tetragonal PSeU (P4/nmm, #129), +2.4% uniaxial deformation along [001]
functional: MACE-MPA-0 (machine-learned potential)
mean atomic volume: 20.4 Å³ per atom
experiment: unstrained PSeU (P4/nmm): volume = 21.30 Å³/atom (diffraction)

K2In2S3Te (C2)
functional: PET-OMat-S (machine-learned potential)
mean atomic volume: 33.4 Å³ per atom

monoclinic Cl₆MgSn₂ (C2/m, #12)
functional: rev-vdW-DF2
mean atomic volume: 26.5 Å³ per atom

C6H16O14 (P-1), at 2 GPa
functional: rVV10
mean atomic volume: 7.0 Å³ per atom
experiment: C6H16O14 (P-1) at ambient pressure: volume = 7.50 Å³/atom (295 K, diffraction)

tetragonal Co₄MoTa₅ (P4/mmm, #123)
functional: SOGGA
mean atomic volume: 14.2 Å³ per atom

trigonal S₃Se₅TaW₃ (P3m1, #156)
functional: rev-vdW-DF2
mean atomic volume: 19.9 Å³ per atom

UAuP2 (I4/mmm)
functional: PET-OMat-S (machine-learned potential)
mean atomic volume: 17.8 Å³ per atom

rhombohedral Al₅Ga₂P₇ (R3m, #160), -1% uniaxial deformation along [112̄0]
functional: PBEsol
mean atomic volume: 20.3 Å³ per atom